{"formula": "L12 NiPt3", "xc": "r2SCAN meta-GGA", "electronic DOS in a window of about ±0.4 eV centered on the Fermi energy [states/eV per atom]": 1.201, "highest spin moment of any atom [μB]": 1.066}
{"formula": "TiIr3O8", "sg": "C2/m, no. 12", "case": "ε = +3.6% along [010], all other strain components zero", "xc": "PBEsol+U", "electronic DOS in a window of about ±0.4 eV centered on the Fermi energy [states/eV per atom]": 0.438}
{"formula": "Pb2Si2CGe3", "sg": "Cmm2, no. 35", "case": "in the unit cell of Sn2Si2CGe3", "xc": "r2SCAN meta-GGA", "electronic DOS in a window of about ±0.4 eV centered on the Fermi energy [states/eV per atom]": 0.049}
{"formula": "TiPtSi2", "sg": "Pmmm, no. 47", "xc": "LAK", "electronic DOS in a window of about ±0.4 eV centered on the Fermi energy [states/eV per atom]": 0.509}
{"formula": "Ni5AuZn6", "sg": "Pmmm, no. 47", "case": "-0.5% [100] uniaxial strain", "xc": "PW91", "electronic DOS in a window of about ±0.4 eV centered on the Fermi energy [states/eV per atom]": 0.342}
{"formula": "GeCO4", "sg": "P4/nbm", "xc": "DFT (PBEsol)", "remark": "doubtful", "electronic DOS in a window of about ±0.4 eV centered on the Fermi energy [states/eV per atom]": 0.387}
{"formula": "Co5Ag6Cu", "sg": "P3m1, no. 156", "case": "(10-10) biaxial strain, ε∥ = -3.6%, ε⊥ = 0", "xc": "DFT (PBE)", "electronic DOS in a window of about ±0.4 eV centered on the Fermi energy [states/eV per atom]": 0.727, "spin polarization ratio near the Fermi energy [%]": -59.18, "highest spin moment of any atom [μB]": 1.762, "direction-averaged in-plane stress σip (positive for tension) [GPa]": -12.58}
{"formula": "Zr5AsPTe4", "sg": "R3m", "case": "+2% biaxial strain in the (0001) plane", "xc": "optB88-vdW", "electronic DOS in a window of about ±0.4 eV centered on the Fermi energy [states/eV per atom]": 0.376}
{"formula": "ordered W0.5Mo0.5Te2", "sg": "P2_1/m, no. 11", "case": "biaxially strained by -1.2% in the (001) plane", "xc": "optB88-vdW", "electronic DOS in a window of about ±0.4 eV centered on the Fermi energy [states/eV per atom]": 0.284}
{"formula": "Mo3ReS8", "sg": "Pmm2, no. 25", "case": "(010) biaxial strain, ε∥ = -3%, ε⊥ = 0", "xc": "PBE+D3(BJ)", "electronic DOS in a window of about ±0.4 eV centered on the Fermi energy [states/eV per atom]": 0.221, "total energy per atom referenced to zero strain [meV/atom]": 24.91, "direction-averaged in-plane stress σip (positive for tension) [GPa]": -8.318}
{"formula": "PbSiGe2", "sg": "P3m1, no. 156", "case": "biaxially strained by -0.8% in the (0001) plane", "xc": "r2SCAN meta-GGA", "electronic DOS in a window of about ±0.4 eV centered on the Fermi energy [states/eV per atom]": 0.157}
{"formula": "TiCrC2", "sg": "Fd-3m, no. 227", "xc": "r2SCAN meta-GGA", "electronic DOS in a window of about ±0.4 eV centered on the Fermi energy [states/eV per atom]": 0.414, "spin polarization ratio near the Fermi energy [%]": 58.43, "highest spin moment of any atom [μB]": 1.823}
{"formula": "Mn3NiCu2Al6", "sg": "P2/m, no. 10", "case": "at a pressure of 4.5 GPa", "xc": "LAK", "electronic DOS in a window of about ±0.4 eV centered on the Fermi energy [states/eV per atom]": 0.346, "spin polarization ratio near the Fermi energy [%]": -19.00, "highest spin moment of any atom [μB]": 3.280}
{"formula": "Zr4Hf3N7", "sg": "C2/m, no. 12", "case": "biaxially strained by +2% in the (001) plane", "xc": "vdW-DF", "electronic DOS in a window of about ±0.4 eV centered on the Fermi energy [states/eV per atom]": 0.302}
{"formula": "C14 Laves phase NbFe2", "sg": "P63/mmc", "xc": "DFT (PBEsol)", "electronic DOS in a window of about ±0.4 eV centered on the Fermi energy [states/eV per atom]": 1.405, "spin polarization ratio near the Fermi energy [%]": -5.72, "highest spin moment of any atom [μB]": 1.354}
{"formula": "Ba2LaCu3O7", "sg": "Pmmm, no. 47", "xc": "optB88-vdW", "remark": "doubtful", "electronic DOS in a window of about ±0.4 eV centered on the Fermi energy [states/eV per atom]": 0.375}
{"formula": "ordered WGe0.5Si1.5", "sg": "Cmmm, no. 65", "xc": "DFT (PBEsol)", "electronic DOS in a window of about ±0.4 eV centered on the Fermi energy [states/eV per atom]": 0.161}
{"formula": "AlB7As8", "sg": "Imm2", "xc": "GFN1-xTB (tight binding)", "remark": "doubtful: it relaxed to a cell whose proportions differ from the given one's by over 8%", "electronic DOS in a window of about ±0.4 eV centered on the Fermi energy [states/eV per atom]": 0.118}
{"formula": "hexagonal Laves phase TaCr2", "case": "at a pressure of 10 GPa", "xc": "DFT (PBE)", "electronic DOS in a window of about ±0.4 eV centered on the Fermi energy [states/eV per atom]": 0.928}
{"formula": "V12AlSn3", "sg": "Pmmm, no. 47", "case": "biaxially strained by +2.25% in the (100) plane", "xc": "DFT (PBE)", "electronic DOS in a window of about ±0.4 eV centered on the Fermi energy [states/eV per atom]": 1.247, "total energy per atom referenced to zero strain [meV/atom]": 7.618, "direction-averaged in-plane stress σip (positive for tension) [GPa]": 4.446}
{"formula": "In2Al4N5P", "sg": "P3m1", "case": "+0.5% biaxial strain in the (0001) plane", "xc": "DFT (PBEsol)", "electronic DOS in a window of about ±0.4 eV centered on the Fermi energy [states/eV per atom]": 0.043, "total energy per atom referenced to zero strain [meV/atom]": 0.502, "direction-averaged in-plane stress σip (positive for tension) [GPa]": 1.302}
{"formula": "ordered PdTe0.5Se1.5", "sg": "Pc, no. 7", "case": "(001) biaxial strain, ε∥ = -4.5%, ε⊥ = 0", "xc": "rev-vdW-DF2", "electronic DOS in a window of about ±0.4 eV centered on the Fermi energy [states/eV per atom]": 0.536, "total energy per atom referenced to zero strain [meV/atom]": 53.41, "direction-averaged in-plane stress σip (positive for tension) [GPa]": -10.25}
{"formula": "Sn5SbAs6", "sg": "Cm", "case": "-1% biaxial strain in the (100) plane", "xc": "DFT (PBE)", "electronic DOS in a window of about ±0.4 eV centered on the Fermi energy [states/eV per atom]": 0.397, "total energy per atom referenced to zero strain [meV/atom]": 1.058, "direction-averaged in-plane stress σip (positive for tension) [GPa]": -0.632}
{"formula": "ordered PtS0.5Se1.5", "sg": "P-1, no. 2", "xc": "optB86b-vdW", "electronic DOS in a window of about ±0.4 eV centered on the Fermi energy [states/eV per atom]": 0.230}
{"formula": "AlB5Sb6", "sg": "P-62m, no. 189", "xc": "PBE+D3(BJ)", "electronic DOS in a window of about ±0.4 eV centered on the Fermi energy [states/eV per atom]": 0.135}
{"formula": "MgCo2", "sg": "P6_3/mmc, no. 194", "case": "ferromagnetic order", "xc": "DFT-LDA", "remark": "doubtful", "electronic DOS in a window of about ±0.4 eV centered on the Fermi energy [states/eV per atom]": 1.154}
{"formula": "ordered SnTe1.5S0.5", "sg": "R-3m, no. 166", "xc": "DFT-LDA", "electronic DOS in a window of about ±0.4 eV centered on the Fermi energy [states/eV per atom]": 0.516}
{"formula": "rhombohedral Bi", "sg": "R-3m", "xc": "PW91", "remark": "doubtful", "electronic DOS in a window of about ±0.4 eV centered on the Fermi energy [states/eV per atom]": 0.191}
{"formula": "LuCo4B", "sg": "P6/mmm, no. 191", "case": "nonmagnetic calculation", "xc": "r2SCAN+rVV10", "electronic DOS in a window of about ±0.4 eV centered on the Fermi energy [states/eV per atom]": 1.271}
{"formula": "quadruple perovskite CaCu3Ti4O12", "xc": "DFT (PBEsol)", "electronic DOS in a window of about ±0.4 eV centered on the Fermi energy [states/eV per atom]": 0.167, "spin polarization ratio near the Fermi energy [%]": 2.45, "highest spin moment of any atom [μB]": 0.536, "lab value": "ordered moment = 0.796 μB (for Cu, at 2 K, by neutron diffraction, on a single crystal)"}
{"formula": "CaCuFe4O8", "sg": "R3m", "xc": "DFT (PBE)", "electronic DOS in a window of about ±0.4 eV centered on the Fermi energy [states/eV per atom]": 0.609, "spin polarization ratio near the Fermi energy [%]": -11.86, "highest spin moment of any atom [μB]": 3.523}
{"formula": "ordered Zr0.125Ti0.875Si", "sg": "Pmmm, no. 47", "xc": "rSCAN", "electronic DOS in a window of about ±0.4 eV centered on the Fermi energy [states/eV per atom]": 0.508}